First-principles data

vdW-DF-cx run on PdPtSe2 (Pmmm) finished: volume = 21.5 Å³ per atom
optB86b-vdW run on BiInS2 (P-3m1) finished: volume = 26.6 Å³ per atom
r²SCANh run on scheelite-type BaWO4 (I41/a) finished: volume = 16.8 Å³ per atom
r2SCAN run on AlBO3 (C2/c) finished: volume = 8.0 Å³ per atom [experiment: AlBO3 (R-3c): volume 7.91 Å³/atom (diffraction)]
r2SCAN run on BaLa2TiO6 (Pc) finished: volume = 15.1 Å³ per atom
r²SCAN+rVV10 run on InSb3O6 (I-42m) finished: volume = 15.1 Å³ per atom
r2SCAN run on TiCoB (Cmcm) finished: volume = 10.6 Å³ per atom
PBEsol run on Hf3TiN4 (Pm-3m) finished: volume = 11.0 Å³ per atom
r2SCAN run on NbSiSb (P4/nmm) finished: volume = 18.3 Å³ per atom
r²SCAN+rVV10 run on α-SrCN2 (Pnma) finished: volume = 16.4 Å³ per atom [experiment: SrCN2 (R-3m): volume 17.12 Å³/atom (293 K, diffraction)]
r2SCAN run on Li10Ca9La6Mg4Au16Te15 (P4/mmm) finished: volume = 24.7 Å³ per atom
r²SCAN+rVV10 run on rock salt CaTe (Fm-3m) finished: volume = 32.0 Å³ per atom [experiment: volume 31.93 Å³/atom (diffraction)]
r2SCAN run on Cs5SiBiAs2 (Pnma) finished: volume = 43.8 Å³ per atom
r2SCAN run on ThVN3 (R3c) finished: volume = 11.9 Å³ per atom
r²SCAN+rVV10 run on CdGeSe3 (C222_1) finished: volume = 27.7 Å³ per atom
r2SCAN run on AgGaGeSiP4 (I-4) finished: volume = 20.1 Å³ per atom
r2SCAN run on PrTa2Si2C (P4/mmm) finished: volume = 17.3 Å³ per atom
HSE06 run on CaO (P63/mmc) finished: volume = 13.8 Å³ per atom [experiment: CaO (Fm-3m): volume 13.91 Å³/atom (diffraction)]
r2SCAN run on Ba6Ga2O3N4 (P-1) finished: volume = 20.7 Å³ per atom
r²SCANh run on Ga4Al2P4S3 (Cmc2_1) finished: volume = 21.1 Å³ per atom
r2SCAN run on ZnBeS2 (R3m) finished: volume = 17.0 Å³ per atom
r2SCAN run on Si3BAs5 (C2/m) finished: volume = 22.0 Å³ per atom
r2SCAN run on Ag2HgSiO4 (Fmm2) finished: volume = 14.4 Å³ per atom
r²SCAN+U run on Na2VO3 (Cmc2_1) finished: volume = 13.8 Å³ per atom